Computed values

We ran DFT-HSE06 on monoclinic BiOI (space group C2/m) and found that its computed E<sub>gap</sub> is 2.20 eV. In experiments on BiOI (P4/nmm), the band gap is 1.89 eV (298 K, indirect, optical absorption).
When trigonal CdSnTeO<sub>6</sub> (space group P312) is calculated with DFT-HSE06, the computed E<sub>gap</sub> is 1.36 eV.
When trigonal BaGe<sub>2</sub>Cl<sub>6</sub> (space group P-3) is calculated with DFT-HSE06, the computed E<sub>gap</sub> is 4.47 eV.
When NZP-type KZr<sub>2</sub>(AsO<sub>4</sub>)<sub>3</sub> is calculated with DFT-HSE06, the computed E<sub>gap</sub> is 6.29 eV.
When orthorhombic BaSrHg<sub>4</sub> (space group Immm) is calculated with DFT-r2SCAN, the computed E<sub>gap</sub> is 0.00 eV.
We ran DFT-PBEsol on Li2PdP2 (space group I41/amd) and found that its computed E<sub>gap</sub> is 0.00 eV.
We ran r²SCAN+rVV10 on hexagonal AgNbS<sub>2</sub> (space group P6<sub>3</sub>/mmc) and found that its computed E<sub>gap</sub> is 0.17 eV.
When valentinite (Sb<sub>2</sub>O<sub>3</sub>) is calculated with DFT-HSE06, the computed E<sub>gap</sub> is 3.19 eV. Experimentally, it has a band gap of 3.32 eV (powder, UV-Vis diffuse reflectance).
When cubic Hg<sub>3</sub>SnF<sub>6</sub> (space group Pa-3) is calculated with DFT-HSE06, the computed E<sub>gap</sub> is 2.95 eV.
When orthorhombic Li<sub>2</sub>TeO<sub>3</sub> (space group Cmc2<sub>1</sub>) is calculated with G0W0 with spin-orbit coupling, the computed E<sub>gap</sub> is 5.43 eV.
We ran r²SCANh on KCa3NbN4 (space group I41/a) and found that its computed E<sub>gap</sub> is 2.71 eV.
When hexagonal Li<sub>5</sub>P (space group P6/mmm) is calculated with DFT-r2SCAN, the computed E<sub>gap</sub> is 0.00 eV.